Computed values

[GGA-PBEsol] tetragonal NbWGe₄ (space group P4/mmm, no. 123): volume = 15.4 Å³ per atom
[DFT-LDA] In3GaN4 (space group P-4m2): volume = 14.0 Å³ per atom
[DFT-LDA] delafossite CuInO2 (space group R-3m), at 6 GPa: volume = 12.8 Å³ per atom [observed: CuInO2 (R-3m) at ambient pressure: volume = 13.60 Å³/atom (diffraction)]
[PET-MAD-S 1.6 (machine-learned potential)] tetragonal ordered Cd₀.₅Zn₀.₅Se (space group P4̄m2, no. 115): volume = 25.6 Å³ per atom
[r2SCAN meta-GGA] nickeline (nickel arsenide): volume = 14.1 Å³ per atom [observed: volume = 14.07 Å³/atom (diffraction)]
[PET-OMAD-S (machine-learned potential)] trigonal InGa₂N₃ (space group P3m1, no. 156): volume = 12.7 Å³ per atom
[PET-OMAD-S (machine-learned potential)] B2 WMo (space group Pm-3m): volume = 15.5 Å³ per atom
[GGA-PBE] tetragonal TiNbCAs (space group P4/mmm, no. 123): volume = 14.4 Å³ per atom
[PET-OMat-S (machine-learned potential)] rock-salt lanthanum monoselenide (space group Fm3̄m, no. 225): volume = 28.4 Å³ per atom [observed: volume = 27.82 Å³/atom (diffraction)]
[GGA-PBE] cubic lithium fluoride (space group Fm3̄m, no. 225): volume = 8.5 Å³ per atom [observed: volume = 8.17 Å³/atom (diffraction)]
[r2SCAN meta-GGA] WP (space group P63/mmc): volume = 14.4 Å³ per atom [observed: WP (Pnma): volume = 14.39 Å³/atom (diffraction)]
[GGA-PBEsol] tetragonal ordered CuAl₀.₅Ga₀.₅Se₂ (space group I4̄, no. 82): volume = 21.4 Å³ per atom
[GGA-PBE] β′-CdAg: volume = 19.4 Å³ per atom [observed: volume = 18.46 Å³/atom (diffraction)]
[DFT-LDA] rhombohedral HfMoC (space group R3m, no. 160): volume = 13.6 Å³ per atom
[vdW-DF] delafossite copper aluminum oxide (space group R3̄m, no. 166), under 8 GPa: volume = 10.1 Å³ per atom [observed: CuAlO2 (R-3m) at ambient pressure: volume = 10.04 Å³/atom (diffraction)]
[DFT-LDA] trigonal HgAl₂C₂ (space group P3̄m1, no. 164): volume = 12.6 Å³ per atom
[PBE+D3(BJ)] cubic zinc sulfide: volume = 19.9 Å³ per atom [observed: volume = 20.51 Å³/atom (diffraction)]
[non-SCC DFTB (tight binding)] c-boron nitride, biaxial ε_∥ = +0.5%, (001) plane: volume = 6.4 Å³ per atom [observed: unstrained BN (F-43m): volume = 5.91 Å³/atom (diffraction)]
[GGA-PBE] rock-salt ZrC (space group Fm-3m): volume = 13.1 Å³ per atom [observed: volume = 12.98 Å³/atom (298 K, diffraction)]
[PBE+D3(BJ)] antifluorite beryllium carbide: volume = 6.6 Å³ per atom [observed: volume = 6.77 Å³/atom (diffraction)]
[GGA-PBEsol] rhombohedral calcium cyanamide (space group R3̄m, no. 166): volume = 14.3 Å³ per atom [observed: volume = 14.54 Å³/atom (diffraction)]
[GGA-PBEsol] cubic PtCu₃ (space group Pm3̄m, no. 221), under 6 GPa: volume = 12.0 Å³ per atom
[PBE+rVV10L] tetragonal Hf₂Au (space group I4/mmm, no. 139), biaxial ε_∥ = +2.4%, (001) plane: volume = 20.6 Å³ per atom [observed: unstrained Hf2Au (I4/mmm): volume = 20.19 Å³/atom (diffraction)]
[GGA-PBE] layered LiCoO2 (space group R-3m): volume = 8.2 Å³ per atom [observed: volume = 8.06 Å³/atom (diffraction)]